| crystal | symmetry | case | theory | remark | result | observed |
|---|---|---|---|---|---|---|
| MnIr3O8 | R-3m | under uniaxial strain of +1% in the [11-20] direction | rev-vdW-DF2 | - | calculated E_g 0.0 eV | - |
| LiNbO2 (lithium niobite) | P6_3/mmc | -3.6% strain along [11-20], no Poisson relaxation | SevenNet-0 (machine-learned potential) | - | elastic strain energy 11.53 meV atom⁻¹; σ (uniaxial, tension positive) -10.69 GPa | - |
| RuPd3GeSi3 | R3 | constrained to the RuCo3GeSi3 lattice | DFT (LDA) | - | DOS within ~0.2 eV of E_F 0.313 states/eV per atom | - |
| Al2GeS | I-42d | at 2 gigapascals | hybrid DFT (HSE06) | - | average volume per atom 21 A^3/atom | - |
| LiNbO3-type MgTiO3 | R3c | +1.5% uniaxial strain along [1-100] | MGGAC | - | hole effective mass (harmonic mean over directions) 2.074 m₀ | - |
| PbLaBiZrO6 | R3 | - | SevenNet-0 (machine-learned potential) | - | ΔH_f -2.4 eV/atom | - |
| RbBiCl6 | R-3m | - | evGW@r2SCAN | - | calculated E_g 3.9 eV | - |
| CuTi2Sb3 | P-4m2 | on the lattice of CuTa2Sb3 | hybrid DFT (HSE06) | - | elastic stiffness constant C33 174.2 GPa; elastic stiffness constant C44 47.09 GPa; ν_VRH 0.264; longitudinal wave speed c_L in a polycrystal 4.951 km/s; transverse sound velocity v_t of the polycrystalline aggregate 2.805 km/s; elastic-constant Debye temperature T_D 344.9 K | - |
| In2Al2BP5 | Cm | - | DFT-PBEsol | - | ΔH_f -0.2 eV/atom | - |
| Pu3Sn | P4mm | (100) in-plane biaxial strain of +1.5%, no out-of-plane cell relaxation | DFT-PBEsol | - | average nearest-neighbor distance 3.205 Å; shortest center-to-vertex distance in the Pu coordination polyhedron 3.189 Å; longest Pu–X distance (X = first-shell neighbor) 3.318 Å | - |
| PdCdIn4 | P4/mmm | - | hybrid DFT (HSE06) | - | DOS within ~0.2 eV of E_F 0.293 states/eV per atom | - |
| Ba4Ge | I4/m | - | r2SCAN+SOC | - | average volume per atom 51 A^3/atom | - |
| Ta5Mn4Rh | P4/mmm | - | DFT (r2SCAN) | - | crystal density 14.08 g/cm3; average nearest-neighbor distance 2.638 Å; a-axis lattice constant 3.049 Å; mean bond length between the Rh site and its 8 nearest neighbours 2.763 Å | - |
| Cd4S2SeTe | I-42m | - | Stillinger-Weber (force field) | - | average volume per atom 28 A^3/atom | - |
| Sc4C3P | R-3m | - | DFT-PBEsol | - | ΔH_f -0.5 eV/atom | - |
| Ni3InSn2 | P6/mmm | - | MACE-MPA-0 (machine-learned potential) | - | bulk elastic modulus 103 GPa | - |
| Nb3VO8 | Pmmm | -1.6% uniaxial strain along [100] | DFT (r2SCAN) | - | average volume per atom 11 A^3/atom | - |
| Ta3ReS6Se2 | Imm2 | - | r2SCAN+D3(BJ) | - | a-axis lattice constant 3.293 Å; lattice parameter b 24.99 Å; cell length c 5.700 Å; crystal density 7.639 g/cm3; average nearest-neighbor distance 2.452 Å; shortest center-to-vertex distance in the Ta coordination polyhedron 2.442 Å | - |
| Fe2PtNiN | P4/mmm | - | DFT (r2SCAN) | - | average volume per atom 11 A^3/atom | - |
| Ti3Co3NiPtAl2 | Cm | -3.6% strain along [010], no Poisson relaxation | MACE-MPA-0 (machine-learned potential) | - | elastic strain energy 15.66 meV atom⁻¹; σ (uniaxial, tension positive) -10.95 GPa | - |
| YZnAl | P6_3/mmc | - | DFT-PBEsol | - | average volume per atom 20 A^3/atom | - |
| La2Pd3CuSi4 | P-4m2 | - | DFT (r2SCAN) | - | average volume per atom 18 A^3/atom | - |
| inverse perovskite La3InN | - | - | DFT (r2SCAN) | - | average volume per atom 27 A^3/atom | volume = 26.96 Å³/atom (diffraction) |
| LuKO2 | R-3m | - | SevenNet-l3i5 (machine-learned potential) | - | ΔH_f -2.6 eV/atom | - |
| MoCo3 | P4/mmm | - | DFT (LDA) | - | total magnetic moment per atom 0.8 Bohr magnetons per atom | - |
| CuInSnTeSe3 | P1 | under uniaxial strain of -1.2% in the [010] direction | DFT (LDA) | - | calculated minimum direct band gap 0.261 eV | - |
| CsPbGeO3F | P-6m2 | - | LAK | - | effective mass of electrons 0.96 m₀ | - |
| ordered Ga0.5Al0.5Sb | P3m1 | - | evGW0@r2SCAN | - | calculated minimum direct band gap 1.105 eV | - |
| MoPdSe4 | P2_1/c | - | mBEEF | - | calculated E_g 0.0 eV | - |
| Cr2RuPt | Pmmm | - | OFR2 | doubtful: it includes the strain energy of another functional's geometry | ΔH_f 0.0 eV/atom | - |
| scheelite-type yttrium orthovanadate | I4_1/a | (100) in-plane biaxial strain of -2.4% | hybrid DFT (HSE06) | - | calculated minimum direct band gap 4.394 eV; elastic strain energy 10.40 meV atom⁻¹; mean in-plane stress σ_∥ (positive = tensile) -5.756 GPa | unstrained YVO4 (I41/amd): band gap = 3.8 eV |
| In5Te6 | C2/m | - | DFT (LDA) | - | average volume per atom 29 A^3/atom | - |